Calculated properties

NaCuCdS2 (space group P3m1, #156) was studied in PBE0-1/3, where its computed energy gap equals 2.6 eV. Within HSE06, InGa3BNP4 (space group Cm, #8) is found to have a computed energy gap of 0.9 eV. Within HSE06, dolomite-type SrMgC2O6 is found to have a computed energy gap of 7.0 eV. NaZnAs (space group P4/nmm, #129) was studied in HSE06, where its computed energy gap equals 1.2 eV. C5Sn3 (space group R3m) was studied in AM05, where its computed energy gap equals 0.0 eV. Within HSE06, AgAl4 (space group R-3m, #166) (-2% uniaxial deformation along [11-20]) is found to have a computed energy gap of 0.0 eV. TiAl (titanium aluminide) (space group P2_1/m, #11) was studied in GGA-PBEsol (remark: doubtful: it relaxed to a cell whose proportions differ from the given one's by over 8%), where its computed energy gap equals 0.0 eV. When TiAl (P4/mmm) is measured, the band gap is 0 eV (metallic, no gap). NbRhSn half-Heusler was studied in r²SCAN, where its computed energy gap equals 0.9 eV. Within GGA-PBEsol, CsLiGeF6 (space group P312, #149) ((0001)-plane biaxial strain: -1.5%) is found to have a computed energy gap of 6.2 eV. Within HSE06, CdNiC2O6 (space group R-3, #148) ((0001)-plane biaxial strain: -2%) is found to have a computed energy gap of 5.1 eV. Within HSE06, L10 CoPt (space group P4/mmm, #123) (+1.2% uniaxial deformation along [110]) is found to have a computed energy gap of 0.0 eV. Experimentally, unstrained CoPt (phase not stated) has a band gap of 0 eV (metallic, no gap). Within HISS+SOC, AgAlCl3Br (space group P1, #1) (fixed AgGaCl3Br cell) is found to have a computed energy gap of 5.6 eV. Within B1WC, MgAs2 (space group I4_122, #98) (fixed CdAs2 cell) is found to have a computed energy gap of 1.4 eV. Within r2SCAN50, H3S2 (space group P1, #1) (pressure: 1.5 GPa) is found to have a computed energy gap of 7.7 eV. AuC2N3 (space group Cmcm) (+1.2% biaxial strain in the (001) plane) was studied in DD-RSH-CAM (remark: doubtful: the step to a band edge, which was taken from another method's bands, may not hold here), where its computed energy gap equals 4.8 eV. Within HSE06, Y6Si3Te2S (space group C2/m, #12) is found to have a computed energy gap of 0.0 eV. Ti3NbAl4 (space group C2, #5) was studied in r²SCAN, where its computed energy gap equals 0.0 eV. Within HSE06, Fe3Ge (space group Pm-3m) (-3% uniaxial strain along [111]) is found to have a computed energy gap of 0.0 eV. Within rVV10, HfTe2 (hafnium ditelluride) (space group P6_3mc, #186) (pressure: 4.5 GPa) is found to have a computed energy gap of 0.0 eV. MgZr2Rh (space group P4mm, #99) was studied in HISS, where its computed energy gap equals 0.0 eV. Within vdW-DF-cx, Ba4Zr3PbO12 (space group Im-3m, #229) (-1.6% uniaxial deformation along [111]) is found to have a computed energy gap of 2.3 eV. SbRh3 (space group Pm-3m) was studied in AM05, where its computed energy gap equals 0.0 eV. MgCrO4 (magnesium chromate) (space group P2_1/c, #14) was studied in GGA-PBEsol, where its computed energy gap equals 2.8 eV. Within r²SCAN, D03 Fe3Ga (space group Fm-3m, #225) is found to have a computed energy gap of 0.0 eV. Within LDA, Zr4InGa (space group C2/m, #12) is found to have a computed energy gap of 0.0 eV. Na2SiSeO6 (space group R3, #146) was studied in r2SCAN0, where its computed energy gap equals 6.6 eV. LiRuF6 (space group P312, #149) was studied in DD-RSH-CAM, where its computed energy gap equals 7.7 eV. HgF2 (space group Pnma) (+2% uniaxial strain along [100]) was studied in DD-r2SCANH, where its computed energy gap equals 4.1 eV. Y3HfAl8 (space group P3m1) was studied in HSE06, where its computed energy gap equals 0.0 eV. Within r²SCAN, Ba2LaNbO6 (space group I4/m) is found to have a computed energy gap of 3.6 eV. MgCdZn2S4 (space group R3m, #160) was studied in DSH, where its computed energy gap equals 3.6 eV. Ba4PtP (space group P2/m) (-0.5% biaxial strain in the (010) plane) was studied in LDA, where its computed energy gap equals 0.0 eV.